Computed values

[GW (G0W0@PBE)] InGaN2 (P3m1, no. 156): calculated band gap = 0.97 eV; vs measured: In0.5Ga0.5N (alloy, wurtzite, P63mc): band gap = 1.75 eV (film, 295 K, optical absorption)
[DFT (LDA)] In3Ga (Cmmm, no. 65), at 4 GPa: calculated band gap = 0.00 eV
[HSE06@PBE] Mg3In2GeO8 (Cm): calculated band gap = 3.46 eV
[GLLB-SC] HfSnO4 (Cmmm, no. 65), +1.6% biaxial strain in the (010) plane: calculated band gap = 4.50 eV
[HSEsol] rutile titanium(IV) oxide, +2% uniaxial strain along [100]: calculated band gap = 3.32 eV; vs measured: unstrained TiO2 (rutile, P42/mnm): band gap = 3.02 eV (indirect)
[HSE06@PBE] ringwoodite (dimagnesium silicate), -1% uniaxial strain along [001]: calculated band gap = 7.00 eV; vs measured: unstrained Mg2SiO4 (forsterite, Pnma): optical gap = 7.5 eV (single crystal, onset of absorption, possibly excitonic, band gap may be higher, optical transmission)
[HSE06@PBE] MgZnGeO4 (I212121, no. 24), -1.2% uniaxial strain along [010]: calculated band gap = 4.24 eV
[DFT (LDA)] In6WO12 (R-3, no. 148), +2% uniaxial strain along [11-20]: calculated band gap = 1.90 eV
[PBE0] cubic cadmium(II) selenide (F-43m, no. 216): calculated band gap = 2.04 eV; vs measured: band gap = 1.7 eV (sphalerite, 300 K, direct)
[DFT (LDA)] ZrSe2 (P-3m1), on the lattice of PtSe2: calculated band gap = 0.00 eV; vs measured: unstrained ZrSe2 (phase not stated): band gap = 1.2 eV (single crystal, 298 K, indirect, E perpendicular to c, optical transmission)
[DFT-PBEsol] Ta2WN3 (P3, no. 143): calculated band gap = 0.00 eV
[r2SCAN+D3(BJ)] WNb2ReS8 (Pmm2, no. 25), -1% biaxial strain in the (001) plane: calculated band gap = 0.00 eV
[HSE06@PBE] HfZrS4 (P-4m2, no. 115): calculated band gap = 1.77 eV
[RPBE] ScTa (P4/mmm, no. 123): calculated band gap = 0.00 eV
[vdW-DF2] MgZnAl4O8 (F-43m), +3.6% biaxial strain in the (001) plane: calculated band gap = 4.30 eV
[DFT (LDA)] NaSr2SiCl (P4mm): calculated band gap = 0.00 eV
[DFT-PBEsol] chromium diselenide, freestanding sheet (remark: not the ground state): calculated band gap = 0.00 eV
[PBE0] InGaAs2 (P-4m2, no. 115), on the lattice of InGaP2: calculated band gap = 1.85 eV; vs measured: Ga0.5In0.5As (alloy): band gap = 0.8 eV (polycrystal, 100 K, direct, n = 5e16 to 2.5e18 cm-3, photoconductivity)
[hybrid DFT (HSE06)] Lu3GaO6 (R3): calculated band gap = 5.64 eV
[GW (G0W0@PBE)] Ge5STe4 (Cm, no. 8): calculated band gap = 0.63 eV
[r2SCAN+D3(BJ)] Si4C (Cm, no. 8), +1% biaxial strain in the (0001) plane: calculated band gap = 0.00 eV; vs measured: Si0.8C0.2 (alloy, amorphous): band gap = 2.0 eV (film, plasma-deposited from SiH4 and C2H4)
[r2SCANh] In6Se7 (P21/m), +2.4% biaxial strain in the (001) plane, other dimensions held: calculated band gap = 0.90 eV; vs measured: unstrained In6Se7 (monoclinic, In6Te7 type, P21/m): band gap = 0.34 eV (indirect)
[hybrid DFT (HSE06)] Ba2OS (P3m1, no. 156): calculated band gap = 3.34 eV
[DFT-PBE] Cd2SeTe (P3m1): calculated band gap = 0.17 eV